DFT results

* tetragonal CrN [I4/mmm], -3% isotropic strain within the (001) plane: CHGNet 0.3.0 (machine-learned potential) atomic volume 8.8 Å³/atom [observed: unstrained CrN (Fm-3m): volume 8.92 Å³/atom (diffraction)]
* monoclinic SiI3 [C2/m]: DFT-LDA atomic volume 38.4 Å³/atom [observed: SiI3 (R-3): volume 40.90 Å³/atom (173 K, diffraction)]
* monoclinic Li6Hf2O7 [C2/c], -3% isotropic strain within the (001) plane: PET-OMat-S (machine-learned potential) atomic volume 9.9 Å³/atom
* rhombohedral Ge2BiSb3Te8 [R3m]: PET-MAD-S 1.6 (machine-learned potential) atomic volume 30.3 Å³/atom
* zinc-blende InP [F-43m]: PET-OMAD-S (machine-learned potential) atomic volume 25.4 Å³/atom [observed: volume 25.03 Å³/atom (diffraction)]
* tetragonal SnSi2 [I-4m2]: GFN1-xTB (tight binding) atomic volume 25.1 Å³/atom
* monoclinic Ge2Sb2Te5 [Cm], +1% isotropic strain within the (001) plane: rev-vdW-DF2 atomic volume 32.7 Å³/atom
* Ti4CN3 [C2/m]: GFN1-xTB (tight binding) atomic volume 9.4 Å³/atom
* Rb2AuAlF6 [Fm-3m]: revPBE+D3(BJ) atomic volume 16.6 Å³/atom
* tetragonal LaZnPO [P4/nmm], +1% isotropic strain within the (100) plane: PET-OMAD-S (machine-learned potential) atomic volume 17.8 Å³/atom
* cubic Mg2Cd [Fm-3m]: DFT (PBE) atomic volume 25.5 Å³/atom
* orthorhombic ordered W0.75Mo0.25 [Cmmm]: DFT (PBEsol) atomic volume 15.6 Å³/atom